PBE+U gives AgTlVO4 [#62] a V/N of 17 Å³/atom.
DFT (r2SCAN) gives L10 FePt [P4/mmm] (at 10 GPa) a V/N of 13 Å³/atom. As measured, FePt (P4/mmm) at ambient pressure has a volume of 13.70 Å³/atom (diffraction).
rVV10 predicts that TiInP2 [P4/mmm] has a c13 of 44.11 GPa, a c33 of 146.8 GPa, a c44 of 30.77 GPa, an isotropic Poisson ratio (VRH) of 0.274, a longitudinal sound speed in the polycrystalline material of 5.659 km/s and an aggregate shear-wave velocity V_S of 3.158 km/s.
DFT-PBEsol predicts that NiAuIn2 [#10] (-0.75% biaxial strain in the (100) plane) has a longest In–neighbour distance in the first coordination sphere of 2.971 Å and a perpendicular strain ε_⊥ along the (100) normal of 0.944 %.
PBE0 predicts that CdZnW2O8 [#3] (+0.8% biaxial strain in the (100) plane) has a calculated smallest direct gap of 5.034 eV.
DFT-PBE gives ZnBi2O6 [#31] (+2.4% uniaxial strain along [010]) a cell length a of 7.975 Å, a unit-cell parameter b of 5.988 Å, a lattice constant c of 5.368 Å, a mass per unit volume of 7.505 g/cm3, a mean distance to the closest neighbouring atom of 2.092 Å and a distance from bismuth to the closest atom in its first coordination shell of 2.118 Å.
PET-OMAD-S (machine-learned potential) predicts that Mo3InTe3 [P63/m] has a minimum optical phonon frequency ω_min at the Γ point (imaginary modes negative) of 36.18 1/cm.
SevenNet-l3i5 (machine-learned potential) predicts that Cu2ZnSnO4 [P-3m1] has a V/N of 14 Å³/atom.
DFT-PBEsol gives SnWS5 [C2] (remark: doubtful: the gap is so narrow that the bands may be inverted) an average electron effective mass of 0.21 mₑ.
r²SCAN+D3(BJ) predicts that GaAlN2 [Cm] has a calculated smallest direct gap of 3.437 eV.
MACE-MPA-0 (machine-learned potential) predicts that A15 Ta3Ge has a V/N of 17 Å³/atom.
DFT (r2SCAN) gives Sr3ZrTi2O9 [#123] an average electron effective mass of 0.69 mₑ.